Computed values

| Crystal | Space group | Functional | Result | experimental value |
|---|---|---|---|---|
| YCo4Si | Cmmm, no. 65 | DFT (r2SCAN) | maximum integrated spin magnetization within an atomic sphere 1.85 Bohr magnetons; stabilization energy of the best altermagnetic state over the best competing magnetic state -179 meV per magnetic atom | YCo4Si (hexagonal CaCu5-type, P6/mmm): ordered moment 0.56 μB (for Co, 5 K, powder neutron diffraction) |
| NpCl3F | C2/m | r²SCAN+rVV10 | neptunium 6d occupation number per atom 1.5; occupied Np 6d band centre relative to the VBM -3.53 eV; neptunium 5f occupation number per atom 3.8; occupied Np 5f band centre relative to the VBM -0.86 eV; chlorine 3p occupation number per atom 5.3; occupied Cl 3p band centre relative to the VBM -2.38 eV | - |
| LaAgAsO | P4/nmm | DFT (r2SCAN) | CIE 1976 lightness 51; a* coordinate in CIELAB color space -3; CIE 1976 b* coordinate -16; C*ab 16 | - |
| Ag5In6 | C2/m, no. 12 | DFT (r2SCAN) | silver 4d occupation number per atom 9.8; occupied Ag 4d band center relative to the Fermi level -5.12 eV; indium 5s occupation number per atom 1.3; occupied In 5s band center relative to the Fermi level -5.24 eV; indium 5p occupation number per atom 2.1; occupied In 5p band center relative to the Fermi level -3.50 eV | - |
| Ba8RhPt2Zn | P2/m, no. 10 | DFT (r2SCAN) | mean net atomic charge of Ba from Bader analysis 0.92 e; mean net atomic charge of Rh from Bader analysis -1.99 e; mean net atomic charge of Pt from Bader analysis -1.88 e; mean net atomic charge of Zn from Bader analysis -1.59 e | - |
| α-silver neptunyl(V) selenite | - | hybrid DFT (HSE06) | computed bandgap energy 3.9 eV | - |
| AcScMoO6 | P312, no. 149 | DFT (r2SCAN) | convex hull distance ΔE_hull 48 meV/atom; atomisation energy per atom 6.48 eV atom⁻¹; mass density 5.93 g/cm^3; ΔEf with SOC -3.115 eV atom⁻¹ | - |
| Na2Po | Fm-3m | r²SCAN+rVV10 | convex hull distance ΔE_hull 0.0 meV/atom; atomisation energy per atom 2.51 eV atom⁻¹; mass density 4.15 g/cm^3; ΔEf with SOC -0.872 eV atom⁻¹ | density 4.08 g/cm³ (fluorite type, calculated from lattice parameter) |
| C22H32N4O4 | P-1, no. 2 | r²SCAN+rVV10 | bulk modulus B 13 GPa | - |
| SrCuScSe3 | Cmcm, no. 63 | DFT (r2SCAN) | shear modulus of elasticity 27.5 GPa; modulus of elasticity in tension 70.9 GPa; Poisson's ratio 0.29; mass density 5.27 g/cm^3; B 56.1 GPa; universal anisotropy index (5G_V/GR + KV/KR − 6) 2.4 | - |
| Ca2Pt3Ge2 | C2/m, no. 12 | DFT (r2SCAN) | electronic density of states at the Fermi level N(EF) 0.37 per eV per atom | - |
| NdTbCu2O2Se2 | P4mm, no. 99 | DFT (r2SCAN) | Tb–O nearest-neighbor distance 2.25 Å; Nd–O nearest-neighbor distance 2.33 Å; Cu–Se nearest-neighbor distance 2.49 Å | - |
| MnRh5S | P4/mmm | DFT (r2SCAN) | EFG Vzz (Mn) -0.72 ×10²¹ V/m²; EFG asymmetry (Mn) 0.00; size of the Mn NMR quadrupolar coupling CQ 5.75 MHz; highest ν_NQR(Mn) 1.72 MHz; EFG Vzz (S) 2.43 ×10²¹ V/m²; EFG asymmetry (S) 0.00 | - |
| BaLa2VO5 | Immm | r²SCAN+U | cell volume per atom 16 A^3/atom | - |
| SrCaTi2Ge2O10 | P21, no. 4 | r²SCAN shifted to the HSE06 gap | lowest photon energy with direct absorption coefficient α_dir ≥ 1 μm⁻¹ 4.71 eV; computed onset–gap separation (E_onset − E_gap) 0.18 eV; lowest photon energy with direct absorption coefficient α_dir ≥ 10 μm⁻¹ 5.02 eV; absorption coefficient at 589 nm from direct transitions 0.00 per μm; η_max of an ideal 0.5 μm thick solar cell (direct transitions only) 0.0 % | - |
| VCrGeC | P-3m1, no. 164 | DFT (r2SCAN) | log-log slope of magnetic moment versus volume 1.22; B 170 GPa | - |